compound  symmetry  experiment  functional  remark  theoretical Eg [eV]
Ir₃Mo  Pmmn  -  DFT-r2SCAN  -  0.00
Mg24Al5  I-43m  -  DFT-PBEsol  -  0.00
ScPt4Cd  F-43m  -  DFT-r2SCAN  -  0.00
Ruddlesden–Popper SnCs₂I₂Cl₂  I4/mmm  optical gap = 2.62 eV  HSEsol  -  1.90
LuLiK₂P₂  Ibam  -  r2SCANh  -  2.28
Ba5Te3I4  C2/m  -  DFT-HSE06  -  2.61
AuBaF  P4/nmm  -  DFT-HSE06  -  1.64
NbCsBr₃Cl₃  R3m  -  HSEsol  -  2.60
ErTbCl₆  P-3  -  DFT-r2SCAN  4f levels left out  4.47
VO₂F  C2  -  DFT-HSE06  -  3.27
phoenicochroite (CrPb₂O₅)  -  CrPb2O5 (C2/m): band gap = 2.2 eV (film, spectral photoconductivity)  an optimally tuned hybrid with spin-orbit coupling  -  3.04
BaMg2F6  P-31m  -  DFT-HSE06  -  9.08